DFT results

crystal; space group; case; theory; remark; result; experiment
SnGe; P6_3/mmc; -; LDA; -; "aggregate compressional wave velocity VP 3.520 km/s; transverse elastic wave velocity in the polycrystal 1.659 km/s; elastic Debye temperature θD 195.2 K"; -
MoTe2 (molybdenum ditelluride); -; two-dimensional crystal, uniaxial Δa/a0 = +6%, with a the shortest lattice vector; GGA-PBE; -; in-plane transverse strain -1.513 %; -
SnMgAu2Y2; P3m1; -; r²SCAN; -; "cell parameter a 4.616 Å; c 7.691 Å; theoretical density 8.365 g cm⁻³; mean nearest-neighbour distance 2.848 Å"; -
SnMn3; P6_3/mmc; -; r²SCAN; -; "electronic density of states near the Fermi level (within about 0.2 eV) 0.773 states/eV per atom; spin polarization ratio near the Fermi energy -37.41 %; maximum spin magnetic moment on a single atom 3.105 μ_B"; ordered moment = 3 μB (for Mn, by neutron diffraction)
CsCoGaF6; Imma; -; PBE+U; -; enthalpy of formation -2.8 eV/atom; -
MgGa2GeN4; Pmm2; -; GGA-PBEsol; doubtful; static εr 10; -
Al2Ga3InN6; P-4m2; ε_biax = +1.5% in the (001) plane; GGA-PBE; -; atomic volume 12 Å³/atom; -
MoWTe4; -; two-dimensional crystal, under an in-plane biaxial strain of +2.4%; HSE06@PBE; -; conduction band minimum below the vacuum level 3.7 eV; -
Ga2Pt2Y; I4/mmm; -; GGA-PBE; -; enthalpy of formation -0.9 eV/atom; -
Al3InCd2O8; Cm; -; HSE06@PBE; -; calculated band gap 2.7 eV; -
Al3GaAsSb3; Cm; ε_biax = +2% in the (100) plane; GW (G₀W₀@PBE); -; calculated band gap 0.7 eV; -
Sn8S2Se3Te3; Pmm2; ε_biax = +2% in the (010) plane; GGA-PBE; -; atomic volume 31 Å³/atom; -
HfZrTi2Si4; Pm; -; LDA; -; electronic density of states near the Fermi level (within about 0.2 eV) 0.305 states/eV per atom; -
PbMgSSe; P4/mmm; -; rev-vdW-DF2; -; calculated band gap 0.0 eV; -
Pt3Se4Te2; P-3m1; P-3m1 configuration, 67% heteroatomic pairs; LDA; -; electronic density of states near the Fermi level (within about 0.2 eV) 0.366 states/eV per atom; -
Ti2Na2Sb2O; I4/mmm; (001) plane strained biaxially by +2.4%, remaining dimensions unchanged; GGA-PBE; -; total magnetic moment per atom 0.1 μB per atom; -
Sc2Zn2S5; P-3m1; -; PET-OMat-S+D3(BJ) (machine-learned potential); -; min. optical phonon freq. at Γ (imag. as negative) -56.18 1/cm; -
GeSi3O8; Cmmm; -1.5% uniaxial strain along [010]; rigid-ion Morse (force field); -; atomic volume 9 Å³/atom; -
AlSc3YN5; R3m; -; r²SCAN; -; static εr 45; -
WMoS3Se; -; sheet; r²SCAN; doubtful; conduction band minimum below the vacuum level 4.3 eV; -
LuYSi2O7; C2; -; SevenNet-0 (machine-learned potential); -; enthalpy of formation -3.3 eV/atom; -
ReVSe4; P-6m2; under an applied pressure of 1.5 GPa; rev-vdW-DF2; -; atomic volume 19 Å³/atom; -
NaCl-type neodymium monosulfide; -; ε_biax = +2% in the (001) plane; GGA-PBEsol; -; "electronic density of states near the Fermi level (within about 0.2 eV) 7.367 states/eV per atom; avg. Fermi velocity vF 0.364 10⁵ m/s; spin polarization ratio near the Fermi energy 96.34 %; maximum spin magnetic moment on a single atom 3.463 μ_B"; -
GaScO3; Cm; -; GGA-PBEsol; -; atomic volume 11 Å³/atom; -